Formula	Space group	System	Theory	Result	measured
K2BaSrI6	R3	-1.5% isotropic strain within the (0001) plane	r²SCAN0	calculated smallest direct gap 6.183 eV	-
low quartz (SiO2)	-	-	DD-PBE0	calculated smallest direct gap 10.66 eV	SiO2 (P42/mnm): optical gap 8.75 eV (single crystal, 290 K, optical absorption threshold)
Hf2GeTiO8	Cmm2	-	DD-RSH-CAM	calculated smallest direct gap 5.049 eV	-
Mg2Zn2Se3Te	Cm	-	HSE06	calculated smallest direct gap 1.583 eV	-
TiSiO4	Cmmm	at 15 GPa	PBE0	calculated smallest direct gap 3.470 eV	-
Mg5ZnO6	P-6m2	+2% isotropic strain within the (11-20) plane	HSE06	calculated smallest direct gap 4.433 eV	-
anatase-type ZrO2	-	at 12 GPa	DD-RSH-CAM	calculated smallest direct gap 7.290 eV	ZrO2 (monoclinic, P21/c) at ambient pressure: smallest direct gap 5.3 eV (electron energy loss spectroscopy)
MgGeP2O8	C2/m	[001] axis strained uniaxially by -2%	HSE06	calculated smallest direct gap 5.609 eV	-
Mg2SnZnO4	Pmm2	-	SCAN0	calculated smallest direct gap 3.524 eV	-
SnSi7	I-42m	-	HSE06	calculated smallest direct gap 1.188 eV	-
In2Al5As4Sb3	R3m	-	HSE06	calculated smallest direct gap 0.384 eV	-
SrVNO2	Ima2	using the SrNbNO2 cell parameters	HSE06	calculated smallest direct gap 2.811 eV	-
γ-InSe	R3m	+2.4% biaxial strain in the (0001) plane	r²SCANh	calculated smallest direct gap 0.747 eV	unstrained InSe (rhombohedral, R3m): smallest direct gap 1.35 eV
TlPbTeBr	R3m	-	HSE06	calculated smallest direct gap 1.455 eV	-
CsNaMg2Sb2	P-3m1	-	HSE06	calculated smallest direct gap 1.936 eV; hole mass (harmonic mean over directions) 0.705 m_e; shear modulus (Hill average) 15.72 GPa; Young's modulus (Hill average) 38.75 GPa; elastic constant C11 58.12 GPa; elastic constant C12 18.04 GPa	-
cinnabar (HgS)	P3221	+2.25% shear strain between [0001] and [1-100]	HSE06+D3	calculated smallest direct gap 2.590 eV; energy relative to the unstrained cell 0.585 meV/atom; shear stress 0.333 GPa	unstrained HgS (red HgS, P3121): band gap 2.1 eV